Simulation summary

formula  space group  case  measured  theory  remark  result
SnPbTe₂  R3m  -1.2% uniaxial strain along [1-100]  -  HISS  -  calculated smallest direct gap 1.452 eV; energy relative to the unstrained cell 0.615 meV/atom; uniaxial stress, positive in tension -0.472 GPa
Na₂RbBN₂  I4/mmm  -  -  TASK  -  electron effective mass 0.43 m_e
c-boron nitride  -  +1% biaxial strain in the (111) plane, other dimensions held  unstrained BN (zincblende, F-43m): band gap = 6.4 eV (300 K)  HSE  -  calculated band gap 5.85 eV
NbTaN₂  Pmma  -  -  r²SCAN  -  lattice constant a 5.601 Å; lattice constant b 2.959 Å; lattice constant c 5.127 Å; density 11.80 g/cm³; mean distance to the nearest neighbour 2.206 Å
CaCdSe2  R-3m  -  -  PBEsol on HSE06 bands + spin-orbit coupling  -  electron mobility at 300 K (mean over directions) 278.3 cm²/(V s); electron mobility at 300 K (in the basal plane) 272.3 cm²/(V s); electron mobility at 300 K (along c) 290.2 cm²/(V s); hole mobility at 300 K (mean over directions) 26.96 cm²/(V s); hole mobility at 300 K (in the basal plane) 34.15 cm²/(V s); hole mobility at 300 K (along c) 12.59 cm²/(V s)
MgHfCu2  P4/mmm  -  -  PET-OMat-S (machine-learned potential)  -  elastic constant C44 48.14 GPa; Poisson's ratio (Hill average) 0.319
NiFe₂Mn  R-3m  -  -  PBEsol+SOC  -  density of states within about 0.2 eV of the Fermi level 1.222 states/eV per atom; largest spin moment on one atom 2.751 μB; largest orbital moment on one atom, in size 0.069 μB
Sc₂GeTe  R-3m  -  -  HSE  -  calculated band gap 0.00 eV
InMg₂N  R-3m  -  -  PET-OMat-S (machine-learned potential)  -  volume 17.3 Å³/atom
BiNbO₄ (bismuth niobate)  Cmc2₁  +1% biaxial strain in the (001) plane  -  GGA-PBEsol  -  energy relative to the unstrained cell 2.010 meV/atom; mean in-plane stress, positive in tension 2.330 GPa
BaPO₃  R3m  -  -  RS-DDH  -  calculated band gap 3.74 eV
ZnCoZr  Imma  -  -  GGA-PBEsol  -  volume 14.5 Å³/atom
CuSiO3  Pmma  +3% uniaxial strain along [010], other dimensions held  unstrained CuSiO3 (dehydrated dioptase, R-3): band gap = 3.52 eV (powder, 300 K, UV-VIS reflectance)  LC-ωPBE  not the ground state  calculated band gap 9.02 eV
YSF  P-6m2  -  -  r²SCAN  -  calculated smallest direct gap 2.233 eV
L10 ZnPt  P4/mmm  on the lattice of MnPt  -  HSE  -  density of states within about 0.4 eV of the Fermi level 0.208 states/eV per atom; highest zone-centre vibration of the computed cell 165.2 cm⁻¹
Mg3Zn2S5  R-3m  -  -  LDA  -  formation energy -1.27 eV/atom